When AlLiS₂O₈ (C2/m, No. 12) is calculated with DFT-PBEsol, the harmonic average of the effective mass of holes over crystal directions is 1.982 m0, the shear modulus (VRH average) is 32.71 GPa, the Hill Young's modulus EH is 77.21 GPa, the ν (Hill average) is 0.180 and the polycrystalline longitudinal sound velocity is 5.451 km/s.
We ran PET-MAD-S 1.6 (machine-learned potential) on Cd₂Pb₄Se₅Te (P3̄m1, No. 164) (+1.5% isotropic strain within the (0001) plane) and found that its volume is 28.6 Å³ per atom.
We ran MS0 on V₂LuYO₈ (I4̄m2, No. 119) and found that its heat of formation is -3.19 eV/atom.
We ran DFT-r2SCAN on Y₂TeH₄ (R3̄m, No. 166) and found that its theoretical minimum direct band gap is 1.790 eV.
We ran DFT-HSE06 on ZnCu₂CdBa (I4̄m2, No. 119) and found that its volume is 22.7 Å³ per atom.
When CuLi₄NCl₂ (Immm, No. 71) is calculated with DFT-HSE06, the theoretical band gap is 2.53 eV.
When Mg₂Ba₂SeS₃ (Pmm2, No. 25) (+2% strain applied along the [001] axis) is calculated with DFT-r2SCAN, the strain-induced change in total energy is 2.506 meV/atom and the uniaxial normal stress (compression negative) is 1.498 GPa.
When IrSiGe (Pmn21) is calculated with DFT-HSE06, the heat of formation is -0.43 eV/atom.
We ran PET-MAD-S 1.6+D3(BJ) (machine-learned potential) on AuRbCsI (F4̄3m, No. 216) (remark: without LO-TO splitting) and found that its highest Γ-point phonon frequency is 77 cm⁻¹.
We ran DFT-PBEsol on PdAu3Zn4 (P4/mmm) (remark: without LO-TO splitting) and found that its highest Γ-point phonon frequency is 181 cm⁻¹.
When GaAgBe₂Se₄ (I4̄2m, No. 121) is calculated with MACE-MPA-0+D3(BJ) (machine-learned potential), the single-crystal elastic constant C44 is 31.87 GPa, the ν (Hill average) is 0.331, the polycrystalline longitudinal sound velocity is 4.403 km/s, the transverse sound velocity vt of the polycrystalline aggregate is 2.211 km/s and the Debye characteristic temperature from elastic data is 269.9 K.
We ran mBEEF on SnMoS₄ (I4̄, No. 82) (remark: doubtful: the gap is so narrow that the bands may be inverted) and found that its harmonic average of the effective mass of holes over crystal directions is 0.340 m0.
We ran PET-MAD-S 1.6 (machine-learned potential) on Cs2Au2TiS4 (C222) and found that its volume is 27.2 Å³ per atom.
When GaInCr₂O₈ (Imm2, No. 44) (at the lattice parameters of Mo₂InGaO₈) is calculated with DFT-r2SCAN, the mean density of states in a window of roughly ±0.4 eV centred on EF is 0.342 states/eV per atom, the DOS spin polarization near EF is 99.86 % and the maximum local spin moment is 1.612 μ_B.
We ran DFT-HSE06 on ordered Ba₀.₂₅Ca₀.₇₅O (P4/mmm, No. 123) and found that its heat of formation is -2.76 eV/atom.
When TiNb₂SiC₄ (P3m1, No. 156) (+1.6% strain applied along the [112̄0] axis) is calculated with DFT-r2SCAN, the volume is 13.0 Å³ per atom.
We ran WC on Ba2CrTaSO5 (I4mm) (remark: not the ground state) and found that its magnetic moment is 0.30 μB per atom.
When ordered In₀.₂₅Ga₀.₇₅N (R3m, No. 160) (+2.25% shear deformation between [11̄00] and [112̄0]) is calculated with GW (G₀W₀@r2SCAN), the theoretical band gap is 1.58 eV. When In0.25Ga0.75N (alloy, P63mc) is measured, the band gap is 2.55 eV (film, 105 nm, 295 K, optical transmission).
When Bi₃SbTe₄Br₄ (Cm, No. 8) is calculated with rVV10 (remark: doubtful), the me* is 0.45 m0.
We ran DFT-PBEsol on PbGa₂MgN₄ (I4̄2m, No. 121) (at the lattice parameters of MgGa₂SnN₄) (remark: doubtful) and found that its ε∞ (isotropic average) is 7.863 and its n_avg (long-wavelength limit, mean over directions) is 2.804.
When SnMg₄S₄Te (R3m, No. 160) is calculated with DFT-PBEsol, the single-crystal elastic constant C13 is 43.79 GPa, the single-crystal elastic constant C33 is 121.4 GPa, the single-crystal elastic constant C44 is 44.13 GPa, the ν (Hill average) is 0.256, the polycrystalline longitudinal sound velocity is 5.538 km/s and the transverse sound velocity vt of the polycrystalline aggregate is 3.171 km/s.
We ran DFT-r2SCAN on barium cuprate (BaCuO₂) (Cmmm, No. 65) and found that its volume is 15.1 Å³ per atom.
When AlGa₂InAs₂P₂ (P2, No. 3) is calculated with DFT-PBEsol (remark: doubtful), the ε(0) is 13.8.
When Ti₄ZrHf (Immm, No. 71) is calculated with HSE12s, the volume is 19.1 Å³ per atom.
When Ag₃ZnCa₆Ba₂ (I4mm, No. 107) is calculated with DFT-HSE06, the theoretical band gap is 0.00 eV.
When AgNi₃Co₂ (P4/mmm, No. 123) (-0.75% isotropic strain within the (001) plane) is calculated with DFT-PBEsol (remark: without LO-TO splitting), the highest Γ-point phonon frequency is 281 cm⁻¹.
We ran AM05+SOC on Heusler AlCo₂Ti and found that its mean density of states in a window of roughly ±0.2 eV centred on EF is 0.631 states/eV per atom, its maximum local spin moment is 0.475 μ_B and its maximum absolute local orbital moment is 0.011 μ_B. Experimentally, AlCo2Ti (Fm-3m) has an ordered moment of 0.35 μB (for Co).
We ran DFT-r2SCAN on ordered PbSe₁.₅S₀.₅ (Fmm2, No. 42) and found that its mean nearest-neighbour distance of S is 2.242 Å.
When Ba3MgAg2 (P4/mmm) is calculated with HISS, the mean density of states in a window of roughly ±0.4 eV centred on EF is 0.818 states/eV per atom.
We ran DFT-HSE06 on VZn₂AcN₄ (I4̄2m, No. 121) (-2% strain applied along the [001] axis) and found that its theoretical minimum direct band gap is 2.613 eV.
We ran DFT-PBEsol on CdAlSbS (R3m) and found that its lowest q = 0 optical phonon frequency ν_opt (minus sign if imaginary) is 46.08 cm⁻¹.
We ran DFT-r2SCAN on MnRb₂CsO₄ (I4̄, No. 82) and found that its lowest q = 0 optical phonon frequency ν_opt (minus sign if imaginary) is -35.74 cm⁻¹.